DFT results

With rSCAN, we obtain for FePb₂TaO₆ [Pmma, no. 51] (remark: not the ground state) a computed electronic band gap of 0.26 eV.
With GGA-PBEsol, we obtain for YGdO₃ [P3m1, no. 156] a net magnetization of 1.40 Bohr magnetons per atom.
With optB88-vdW, we obtain for Te-I a K0 of 27 GPa. Experiment gives it a bulk modulus of 23 GPa (298 K, isothermal).
With r²SCAN, we obtain for K₃AgCr₂O₈ [P-3m1, no. 164] (remark: doubtful) a mh* (harmonic average over directions) of 5.896 mₑ.
With SevenNet-0 (machine-learned potential), we obtain for TaW₂Mo [P2/m, no. 10] a Voigt–Reuss–Hill shear modulus of 44.15 GPa, an E_VRH of 125.4 GPa, a Poisson's ratio (Hill) of 0.420, a speed of sound (longitudinal, polycrystalline) of 4.460 km/s, an isotropic aggregate VS of 1.655 km/s and a Debye temperature from elastic constants of 219.3 K.
With mBJ, we obtain for Ba₃HfSn₂O₉ [P4/mmm, no. 123] a mh* (harmonic average over directions) of 2.056 mₑ.
With GGA-PBE, we obtain for ordered CdTe₀.₅Se₀.₅ [P-4m2, no. 115] (biaxial ε∥ = -4.5%, (001) plane) a lattice constant a of 4.320 Å, a lattice parameter c of 6.750 Å, a density of 5.686 g/cm³, an average distance from each atom to its closest neighbor of 2.710 Å, a d_min(Te–first shell) of 2.808 Å and a largest Te–ligand distance in the first coordination shell of 2.808 Å.
Calculations on SnSbCl [P3m1] with GGA-PBEsol yield a volume per atom of 29.5 Å^3/atom.
Calculations on PbZnSiS₄ [R3m, no. 160] with PBE+D3(BJ) yield a formation energy from the elements of -0.44 eV/atom.
With HSE, we obtain for Sn₂Sb₂Te₅ [P1, no. 1] (remark: doubtful: the step to a band edge, which was taken from another method's bands, may not hold here) a computed electronic band gap of 0.00 eV.
With PBE+U, we obtain for Gd₃Ag₄Ge₄ [Immm, no. 71] a net magnetization of 0.00 Bohr magnetons per atom.
Calculations on MnFeCo₃Pt₃ [Pmmm, no. 47] with AM05 yield a net magnetization of 1.15 Bohr magnetons per atom.
Calculations on GaAgTe2 [P-421m] with r²SCAN yield a density of 6.797 g/cm³, an average distance from each atom to its closest neighbor of 2.809 Å, a lattice constant a of 7.211 Å, a lattice parameter c of 4.067 Å and a ⟨d⟩ from the Ga site to its 6 NNs of 2.926 Å. Experiment gives GaAgTe2 (chalcopyrite, I-42d) a density of 6.05 g/cm³ (X-ray).
With GGA-PBE, we obtain for ordered Hf₀.₆Zr₀.₄N [R-3m, no. 166] a lattice constant a of 3.230 Å, a lattice parameter c of 39.55 Å, a density of 10.99 g/cm³, an average distance from each atom to its closest neighbor of 2.271 Å, a d_min(N–first shell) of 2.255 Å and a largest N–ligand distance in the first coordination shell of 2.320 Å.
With GGA-PBE, we obtain for Al3GaP4 [P-43m] a computed direct band gap of 1.678 eV.
Calculations on B₄N₃P [P-6m2, no. 187] with PBE+D3(BJ) (remark: doubtful: the gap is so narrow that the bands may be inverted) yield an electron effective mass of 0.06 mₑ.
Calculations on PbSnSSe [Pmm2, no. 25] (uniaxial ε_[001] = -4.5%, ε⊥ = 0) with LDA yield a strain energy of 13.96 meV/atom and an axial stress under uniaxial loading (tensile positive) of -4.168 GPa.
With GGA-PBE, we obtain for tetragonal PbTiO3 [P4mm] (-0.8% biaxial strain in the (001) plane) (remark: doubtful: it relaxed to a cell whose proportions differ from the given one's by over 8%) a softest optical mode frequency at q = 0 (negative if unstable) of 96.63 cm-1.
Calculations on a two-dimensional (2D) nanosheet of BiTeI (isotropic in-plane strain of +1%) with GGA-PBEsol yield an average distance from each atom to its closest neighbor of 3.103 Å, a thickness excluding van der Waals radii of 3.718 Å, a d_min(Te–first shell) of 3.035 Å and a largest Te–ligand distance in the first coordination shell of 3.035 Å.
With GGA-PBEsol, we obtain for GaAl₂N₂As [P3m1, no. 156] (remark: doubtful) a density of states within about 0.2 eV of the Fermi energy of 0.177 states/eV per atom.
Calculations on Zn₃CSe [P3m1, no. 156] with GGA-PBE yield a density of states within about 0.2 eV of the Fermi energy of 0.081 states/eV per atom.
With r²SCAN, we obtain for IrPtSi2 [Pmc21] (on the lattice of IrNiSi2) a density of states within about 0.2 eV of the Fermi energy of 0.179 states/eV per atom.
With GGA-PBE, we obtain for GeSi₂O₆ [C222, no. 21] a lattice constant a of 5.167 Å, a lattice parameter b of 9.104 Å, a lattice parameter c of 5.698 Å, a density of 2.785 g/cm³ and an average distance from each atom to its closest neighbor of 1.637 Å.
Calculations on PtHgPb₄ [I422, no. 97] with rSCAN yield a computed electronic band gap of 0.00 eV.
Calculations on Ca₇Ni₄Sn₁₃ [P4/m, no. 83] with GGA-PBE yield a lattice constant a of 11.28 Å and a lattice parameter c of 4.622 Å. As measured, it has a = 11.2, c = 4.594 Å (diffraction).
With GGA-PBEsol, we obtain for Ni₂NF [P-4m2, no. 115] a density of 6.213 g/cm³, an average distance from each atom to its closest neighbor of 1.870 Å, a lattice constant a of 2.689 Å, a lattice parameter c of 5.558 Å and a ⟨d⟩ from the F site to its 4 NNs of 2.075 Å.
With r²SCAN, we obtain for D022 VAl₃ [I4/mmm, no. 139] (biaxial ε∥ = +2.4%, (001) plane) a density of states within about 0.2 eV of the Fermi energy of 0.225 states/eV per atom, a mean Fermi velocity ⟨vF⟩ of 1.959 10⁵ m/s, a strain energy of 15.79 meV/atom and a half-trace of the in-plane stress tensor (compression negative) of 7.011 GPa.
Calculations on delafossite PdCoO₂ with GGA-PBEsol (remark: doubtful) yield a density of states within about 0.2 eV of the Fermi energy of 0.164 states/eV per atom.
With GGA-PBEsol, we obtain for InGaPBi [R3m, no. 160] a density of states within about 0.2 eV of the Fermi energy of 0.050 states/eV per atom.
Calculations on HfNb₃O₈ [Cmmm, no. 65] with GGA-PBEsol yield a density of states within about 0.4 eV of the Fermi energy of 0.545 states/eV per atom.
With GGA-PBE, we obtain for a two-dimensional (2D) nanosheet of BiSbSe₃ (isotropic in-plane strain of +2%) a VBM depth below vacuum of 5.80 eV.
Calculations on K₆MnCl₈ [Fm-3m, no. 225] with PET-OMat-S (machine-learned potential) (remark: without LO-TO splitting) yield a maximum zone-center phonon frequency (no LO-TO splitting) of 186 cm-1.